Simulation summary

formula & symmetry & system & functional & remark & result & experimental value \\
\hline
EuAg2Si2 & I4/mmm & +1.6% biaxial strain in the (110) plane, other dimensions held & GGA-PBEsol & - & mean NN distance 2.612 Å; minimum first-shell coordination distance d$_{min}$ of Eu 3.196 Å; maximum distance from Eu to its first-shell neighbors 3.409 Å & - \\
Sn$_2$MoS$_4$Se$_2$ & C2/m & -1% (001) biaxial strain & r2SCAN+rVV10 & - & unit-cell parameter a 19.29 Å; length of lattice vector b 3.559 Å; unit-cell parameter c 5.956 Å; calculated density 5.033 g/cm³; mean NN distance 2.529 Å; minimum first-shell coordination distance d$_{min}$ of Se 2.593 Å & - \\
CuTlO$_2$ & P6$_3$/mmc & (0001) in-plane biaxial strain of +3%, no out-of-plane cell relaxation & r²SCAN & - & mean NN distance 1.955 Å; minimum first-shell coordination distance d$_{min}$ of O 1.825 Å; maximum distance from O to its first-shell neighbors 1.825 Å & - \\
Ni$_2$PbBr$_6$ & P$\bar{3}$1m & - & LDA & - & theoretical band gap E$_g$ 0.31 eV & - \\
Pd2BiTe & P-6m2 & - & MS-PBEl & - & density of states N(E) averaged over approximately E$_F$ ± 0.2 eV 0.506 states/eV per atom; mean Fermi speed 6.129 10⁵ m/s & - \\
SnSeTe & P1 & - & r2SCAN+D3(BJ) & - & volume per atom 34.0 A^3/atom & - \\
SnCu$_2$P$_2$ & I$\bar{4}$2d & - & rSCAN & doubtful: it includes the strain energy of another functional's geometry & enthalpy of formation 0.03 eV per atom & - \\
Ca$_2$Se$_3$ & P$\bar{1}$ & at the lattice parameters of Ba$_2$Se$_3$ & HSE & - & theoretical minimum vertical band gap 1.956 eV & - \\
Pt$_3$Mo & P6$_3$/mmc & at the lattice parameters of MoNi$_3$ & HSE & - & density of states N(E) averaged over approximately E$_F$ ± 0.2 eV 0.422 states/eV per atom & - \\
CrCsSe$_2$ & R$\bar{3}$m & - & r²SCAN & - & lowest zone-centre optic mode frequency (negative when imaginary) 59.68 cm-1 & - \\
ZrAgGe2 & P4/nmm & - & PET-OMat-S (machine-learned potential) & - & enthalpy of formation -0.38 eV per atom & - \\
GeS & P4/nmm & - & TASK & - & median ħω of optical transitions 2.780 eV & - \\
NbTiVS$_6$ & R3 & - & PBEsol+DMFT & - & largest lasting magnetic moment of any d shell in the paramagnetic regime 0.953 μB; instantaneous d-shell moment (maximum over sites) 1.968 μB; quasiparticle mass enhancement 1.665 & - \\
Sn$_3$Mg$_4$ & Immm & - & PET-OMat-S (machine-learned potential) & - & lowest zone-centre optic mode frequency (negative when imaginary) 20.56 cm-1 & - \\
NiPbC$_2$O$_6$ & R$\bar{3}$m & external pressure of 5 GPa & M05-2X & - & largest atomic spin magnetic moment 1.810 μB & - \\
Hg$_3$Mn$_2$Hf & P4/mmm & - & HSE & - & enthalpy of formation -0.07 eV per atom & - \\
Sn$_2$AuMg & Cmcm & - & GGA-PBEsol & - & density of states N(E) averaged over approximately E$_F$ ± 0.2 eV 0.413 states/eV per atom & - \\
Au$_6$Si & P4/mmm & - & r²SCAN & without LO-TO splitting & highest-frequency Γ mode without LO–TO splitting 275 cm-1 & - \\
O & I4/mmm & under a pressure of 4 GPa, starting symmetry I4/mmm & r2SCAN+D3(BJ) & - & unit-cell parameter a 2.310 Å; unit-cell parameter c 7.064 Å; calculated density 2.820 g/cm³ & O2 (solid, Pm-3n) at ambient pressure: density 1.359 g/cm³ (54.36 K, solid at melting point) \\
Al$_{12}$PtNi & P$\bar{1}$ & - & SG4 & - & density of states N(E) averaged over approximately E$_F$ ± 0.4 eV 0.362 states/eV per atom & - \\
Co$_4$MoTi$_5$ & P4/mmm & +2.25% (001) biaxial strain & r²SCAN & - & theoretical band gap E$_g$ 0.00 eV & - \\
Ni$_3$PtFe$_3$Mn & P$\bar{4}$m2 & - & GGA-PBEsol & - & enthalpy of formation -0.06 eV per atom & - \\
RhSn & Pm-3m & - & PET-MAD-S 1.6 (machine-learned potential) & - & volume per atom 16.9 A^3/atom & RhSn (P213): volume 16.92 Å³/atom (diffraction) \\
tetragonal Nb$_5$Ge$_3$ & - & external pressure of 5 GPa & r²SCAN & - & volume change -2.436 % & - \\
TaAgLi$_2$Se$_2$S$_2$ & Fmm2 & - & OFR2 & - & theoretical band gap E$_g$ 1.44 eV & - \\
NS$_2$ & P4$_2$nm & external pressure of 4 GPa & MACE-MPA-0+D3(BJ) (machine-learned potential) & - & volume per atom 16.6 A^3/atom & - \\
CuSbTe & Pmn21 & - & MACE-MPA-0 (machine-learned potential) & - & lowest zone-centre optic mode frequency (negative when imaginary) 45.67 cm-1 & - \\
K3ClBr2 & P-3m1 & - & LDA & - & volume per atom 30.9 A^3/atom & - \\
In2Ga3AsSb4 & R3m & - & r²SCAN & - & enthalpy of formation -0.25 eV per atom & - \\
MoLa$_2$O$_6$ & I$\bar{4}$2m & external pressure of 12 GPa & WC & - & volume per atom 14.8 A^3/atom & MoLa2O6 (I-42m) at ambient pressure: volume 14.85 Å³/atom (diffraction) \\
L10 RhTi & - & - & LAK & doubtful: it includes the strain energy of another functional's geometry & enthalpy of formation -0.75 eV per atom & RhTi (phase not stated): formation enthalpy -143 kJ/mol (calorimetry at 1400 K, high-temperature mixing calorimetry) \\
SbTeSe$_3$ & P2$_1$/m & external pressure of 1.5 GPa & HSE & doubtful: the cell's symmetry or starting geometry may have kept it from a lower structure & density of states N(E) averaged over approximately E$_F$ ± 0.2 eV 0.310 states/eV per atom & - \\